Calculated properties

marcasite ruthenium diphosphide was studied in HSE06, where its computed Eg equals 1.1 eV. In the lab, it shows an optical gap of 0.8 eV (single crystal, 298 K, contains 0.85 wt% Sn from flux, optical absorption edge).

Within HSE06, Y2(SeO3)2(SeO4) (C2/c) is found to have a mean atomic volume of 16 A^3/atom.

Within r2SCAN, Y₃CoAl₃ (Cmcm) is found to have a total magnetic moment per atom of 0.0 Bohr magnetons per atom.

Within AMSET (on r2SCAN's bands), YInTe3 (Cmc21) is found to have an electron mobility μn in the solar cell of 63.8 cm2/V·s and a hole mobility μp in the solar cell of 68.4 cm2/V·s.

The (0001) surface of T2-MgAl2C2 (P-3m1) was studied in r2SCAN, where its ionization potential equals 4.0 eV.

rock-salt neodymium antimonide was studied in r2SCAN, where its B0 equals 60 GPa.

Within r2SCAN+U, cupromolybdite (Cu₃Mo₂O₉) is found to have a maximum magnetic moment on an individual atom of 0.73 μ_B, a μ_0M_s of 0.00 T and an energy of the lowest non-ferromagnetic order relative to the ferromagnetic state of -10 meV per magnetic atom. Experiment gives it an ordered moment of 0.74 μB (for Cu, the largest of the copper sites' moments, at 1.6 K, by neutron diffraction, on a powder).

The (100) surface of L12 Mn3Sb (Pm-3m) was studied in r2SCAN, where its surface energy per unit area equals 1.1 J/m².